* CaCoPtO₆ [No. 149]: optB88-vdW net magnetization 0.3 μB/atom
* CoPb2I6 [C2/m]: DFT-LDA net magnetization 0.3 μB/atom
* Fe4Cu5 [I4/mmm]: r2SCAN meta-GGA net magnetization 1.3 μB/atom
* MnNi₅Sn₂N₂ [No. 139]: HSE06 hybrid DFT net magnetization 0.3 μB/atom
* CoV [Pm-3m]: r2SCAN meta-GGA net magnetization 1.0 μB/atom
* hexagonal Gd₂O₃ [No. 164], -2.4% equibiaxial strain in (101̄0): HISS net magnetization 2.8 μB/atom
* CrAlSe3 [Cmc21]: PBEsol0 net magnetization 0.6 μB/atom
* TaIrCoAl [No. 160]: HSE06 hybrid DFT net magnetization 0.0 μB/atom
* Mo₂NiGa [No. 216], at the lattice parameters of Fe₂NiGa: r2SCAN meta-GGA net magnetization 0.2 μB/atom
* Sc3RuLi2 [P4/mmm]: DFT-LDA (remark: doubtful) net magnetization 0.0 μB/atom
* Heusler Co2MnGa [Fm-3m], +1.5% uniaxial strain along [111]: MS-PBEl net magnetization 1.0 μB/atom [lab value: unstrained Co2MnGa (L21 full Heusler (Cu2MnAl type), Fm-3m): saturation moment per atom = 1.012 μB (magnetometry)]
* SrCr₂C₂ [No. 139]: HSE06 hybrid DFT net magnetization 1.0 μB/atom
* antiperovskite Mn₄N: mBEEF net magnetization 2.8 μB/atom [lab value: saturation moment per atom = 0.2 μB (0 K)]
* BaMn₂Sb₂O [No. 123]: DFT-LDA net magnetization 0.0 μB/atom
* Fe5Ga [Cmmm], +0.8% biaxial strain in the (001) plane: r²SCAN+rVV10 net magnetization 2.2 μB/atom
* Sr₂CrNbO₆ [No. 12], +3% strain along [010], no Poisson relaxation: HSE06 hybrid DFT (remark: not the ground state) net magnetization 0.3 μB/atom
* HfVTi2S8 [P3m1]: PBEsol+SOC net magnetization 0.1 μB/atom
* D019 Fe₃Ga, +1.6% strain along [0001], no Poisson relaxation: r2SCAN meta-GGA net magnetization 1.9 μB/atom
* CuNiGe₃O₈ [No. 8], (100) plane strained biaxially by -2.25%, remaining dimensions unchanged: vdW-DF-C09 net magnetization 0.1 μB/atom
* MnAu₄ [No. 12]: vdW-DF-C09 (remark: not the ground state) net magnetization 0.0 μB/atom [lab value: MnAu4 (Ni4Mo type, I4/m): saturation moment per atom = 0.83 μB (0 K, ordered state)]
* WV₂S₅Te [No. 8]: rVV10 net magnetization 0.1 μB/atom
* CoRu₃Ni₄ [No. 123]: TASK net magnetization 0.8 μB/atom
* TiFeNiAl [No. 216]: DFT-LDA net magnetization 0.0 μB/atom
* MnFe₂Al₃ [No. 123], at 4 GPa: HSE06 hybrid DFT (remark: doubtful: the run may have ended in a false, metastable or unconverged electronic or spin state) net magnetization 0.6 μB/atom